compound & space group & system & functional & average volume per atom [Å^3/atom] & measured \\
\hline
Sr3(BO3)2 & R-3c & - & r²SCAN+rVV10 & 13 & volume = 13.48 Å³/atom (diffraction) \\
CuGa2S3Br & Cm & - & r2SCAN & 22 & - \\
CaCuSiH & P-6m2 & - & r2SCAN & 14 & - \\
SnP2S6 & R3 & - & HSE06 & 26 & - \\
LaAgNb4O12 (lanthanum silver niobium oxide) & P2 & - & r2SCAN & 13 & - \\
TiGaAl2 intermetallic & I4/mmm & - & r2SCAN & 16 & - \\
KNO3 & Pmmn & - & r2SCAN & 14 & KNO3 (R3m): volume = 15.53 Å³/atom (298 K, diffraction) \\
NH3OF4 & R3 & - & r²SCAN+rVV10 & 14 & - \\
LiZn2 intermetallic & P6/mmm & - & r2SCAN & 15 & - \\
Li2TlYO4 (lithium thallium yttrium oxide) & I-4m2 & - & r2SCAN & 12 & - \\
Y2Rh2Cd intermetallic & P4/mbm & - & r2SCAN & 21 & - \\
gamma-LiBO2 & - & - & PBEsol & 7 & LiBO2 (P21/c): volume = 9.26 Å³/atom (diffraction) \\
NaAsSe2 & Pm & - & r2SCAN & 26 & NaAsSe2 (Pc): volume = 25.47 Å³/atom (100 K, diffraction) \\
PbPoO3 & R3c & - & r2SCAN & 16 & - \\
Ni3ZnAlGe (nickel zinc aluminum germanide) & P-6m2 & no spin & r2SCAN & 14 & - \\
Ca3Sb2 (calcium antimonide) & P-3m1 & - & r2SCAN & 34 & - \\
Chevrel-type NaMo6S8 & - & no spin & r2SCAN & 19 & - \\
Li2BaPb & Pmmn & - & r²SCAN+rVV10 & 29 & - \\
NaTi2N3 (sodium titanium nitride) & Imm2 & - & PBEsol & 11 & - \\
LiInI (lithium indium iodide) & P-1 & - & r2SCAN & 30 & - \\
Ba3RhN3 (barium rhodium nitride) & P63/m & - & r²SCAN+rVV10 & 22 & - \\
CsTlBi2S4 & P2/m & - & r²SCAN+rVV10 & 29 & - \\
RbMgPO4 & Pna21 & - & r²SCAN+rVV10 & 16 & - \\
Ag2PbSnTe3 (silver lead tin telluride) & Pnma & - & r²SCAN+rVV10 & 31 & - \\